Computed values

trigonal SrMg2FeH8 (space group P-3m1, #164), neutral Fe_{Mg}, supercell of 36 atoms; DFT-PBE; total spin moment ms of the cell 4 μB
triclinic In2Ga4ScAlO12 (space group P1, #1); DFT-PBEsol; electron effective mass 0.28 m_0
beta-ZrSi (space group Cmcm); WC; D(E) averaged from about 0.2 eV below to about 0.2 eV above EF 0.274 states/eV per atom; average band velocity magnitude at EF 4.726 10⁵ m/s
orthorhombic YSc2In2N5 (space group Imm2, #44), (010) surface, film thickness 9.4 Å; DFT-PBE; surface energy σ 0.87 J m⁻²
rhombohedral BiInSe3 (space group R3m, #160), freestanding sheet, 3-layer; PBE+D3(BJ) (remark: doubtful); E_vac − E_VBM 5.05 eV
SiO2 (space group I-4m2); DFT-PBEsol; lattice parameter along the a axis 7.221 Å; unit-cell parameter c 12.17 Å
rock-salt titanium nitride, (001) surface, film thickness 10.6 Å; DFT-PBEsol; electron work function 3.01 eV; vs lab value: TiN (Fm-3m): work function 3.74 eV (approximate value)
MoSSe (space group P63mc), sheet, 3 layers; optB88-vdW (remark: doubtful: the gap is so narrow that the bands may be inverted); hole effective mass (harmonic mean over directions) 1.108 m_0
Nb (space group Im-3m); DFT-r2SCAN; D(E) averaged from about 0.4 eV below to about 0.4 eV above EF 1.338 states/eV per atom; directionally averaged bare plasma frequency 9.166 eV; ρ0λ averaged over transport directions 4.003 10⁻¹⁶ Ω m²; vs lab value: plasma energy 7.21 eV (from infrared Drude fit, optical), product of resistivity and mean free path 3.72 10⁻¹⁶ Ω m² (the material constant of Mayadas et al.)
monoclinic ordered Hf0.5Ti0.5N (space group C2, #5); DFT-PBE; D(E) averaged from about 0.4 eV below to about 0.4 eV above EF 0.401 states/eV per atom
AgTlSe2 (space group R3m), (11-20) surface, 8.7 Å film; PBEsol+D3(BJ); EA 5.10 eV
rhombohedral ordered In0.5Al1.5O3 (space group R3, #146); DFT-r2SCAN; modulus of rigidity (Hill average) 123.9 GPa; Young's modulus E in the Hill approximation 314.1 GPa; C11 432.8 GPa; C12 168.8 GPa; C13 113.8 GPa; C33 382.3 GPa
monoclinic ordered Sn0.25Si0.75 (space group C2/m, #12), (110) surface, d_slab = 3.9 Å, hydrogen termination; DFT-PBE; EA 2.58 eV
trigonal ordered Cd0.5Zn0.5S (space group P3m1, #156), Sb_{Cd}, Sb doping level: 25%; DFT-PBEsol (remark: doubtful); total spin moment ms of the cell 0.290 μB; largest single-site spin moment (m_max) 0.068 μB
BaBrI, neutral V_{Br} in a sheet, supercell of 36 atoms; DFT-PBEsol; thickness t measured between outermost atomic centres 3.368 Å; mean outward displacement of first-shell atoms from the defect site -0.017 Å; largest displacement magnitude among host-lattice atoms 0.089 Å
AlN, (001) film, about 10 Å thick, with In for the outermost Al; PBE0@PBE; calculated bandgap energy 1.88 eV